Computed values

monoclinic Ti$_{18}$C$_{15}$N (C2/m, #12)
functional: r2SCAN meta-GGA
mean atomic volume: 10.7 Å^3/atom

hexagonal AlScB$_{4}$ (P6/mmm, #191)
functional: r2SCAN+rVV10
mean atomic volume: 9.1 Å^3/atom

TaNb2Re (Immm)
functional: r2SCAN meta-GGA
mean atomic volume: 17.0 Å^3/atom

hexagonal scandium monosulphide (ScS) (P6$_{3}$/mmc, #194)
functional: r2SCAN meta-GGA
mean atomic volume: 17.8 Å^3/atom
measured: ScS (Fm-3m): volume 17.23 Å³/atom (diffraction)

tetragonal Mo$_{4}$Nb (I4/mmm, #139)
functional: r2SCAN meta-GGA
mean atomic volume: 16.1 Å^3/atom

rhombohedral NbTi$_{3}$C$_{4}$ (R-3m, #166)
functional: r2SCAN meta-GGA
mean atomic volume: 10.4 Å^3/atom

orthorhombic Ga$_{3}$CuAs$_{2}$Te$_{2}$ (Fmm2, #42)
functional: HSE06+D3
mean atomic volume: 24.2 Å^3/atom

rhombohedral Ga$_{2}$Ni$_{4}$Ti$_{3}$ (R-3m, #166)
functional: r2SCAN meta-GGA
mean atomic volume: 13.7 Å^3/atom

cubic Pt$_{4}$Na$_{3}$Ge$_{4}$ (I-43m, #217)
functional: r2SCAN meta-GGA
mean atomic volume: 20.2 Å^3/atom

Y3Zn11 (Immm)
functional: r2SCAN meta-GGA
mean atomic volume: 17.4 Å^3/atom

rhombohedral Pt$_{2}$Te$_{3}$ (R-3m, #166)
functional: rev-vdW-DF2
mean atomic volume: 24.2 Å^3/atom
measured: volume 23.54 Å³/atom (diffraction)

tetragonal Zn$_{2}$Mn$_{6}$CN (P4/mmm, #123)
functional: r2SCAN meta-GGA
mean atomic volume: 12.5 Å^3/atom

Cd12Zn3GeSe16 (I-43m)
functional: r2SCAN+rVV10
mean atomic volume: 27.3 Å^3/atom

monoclinic barium iridium trioxide (BaIrO$_{3}$) (C2/c, #15)
functional: r2SCAN+rVV10
mean atomic volume: 13.5 Å^3/atom
measured: BaIrO3 (Pm-3m): volume 13.79 Å³/atom (diffraction)

suolunite (Ca$_{2}$Si$_{2}$O$_{5}$(OH)$_{2}$·H$_{2}$O)
functional: r2SCAN meta-GGA
mean atomic volume: 10.2 Å^3/atom
measured: volume 10.29 Å³/atom (diffraction)

Li4EuIn (F-43m)
functional: r2SCAN meta-GGA
mean atomic volume: 21.6 Å^3/atom

Fe2Pt (I4/mmm)
functional: r2SCAN meta-GGA
mean atomic volume: 13.2 Å^3/atom

tetragonal ordered Hg$_{0.5}$Zn$_{0.5}$Se (P-4m2, #115)
functional: r2SCAN+rVV10
mean atomic volume: 25.5 Å^3/atom

rhombohedral Fe$_{2}$Ba$_{2}$O$_{7}$ (R3m, #160)
functional: r2SCAN meta-GGA
mean atomic volume: 15.9 Å^3/atom

monoclinic ZrSc$_{5}$N$_{6}$ (C2/m, #12)
functional: r2SCAN meta-GGA
mean atomic volume: 11.5 Å^3/atom

trigonal PdCoSb$_{2}$ (P-3m1, #164)
functional: r2SCAN meta-GGA
mean atomic volume: 18.5 Å^3/atom

tetragonal In$_{5}$AgSe$_{4}$S$_{4}$ (P-42m, #111)
functional: r2SCAN+rVV10
mean atomic volume: 26.9 Å^3/atom

L21 SnNbCo$_{2}$
functional: r2SCAN meta-GGA
mean atomic volume: 14.6 Å^3/atom
measured: volume 14.56 Å³/atom (diffraction)

La3AuN (Pnma)
functional: r2SCAN meta-GGA
mean atomic volume: 25.7 Å^3/atom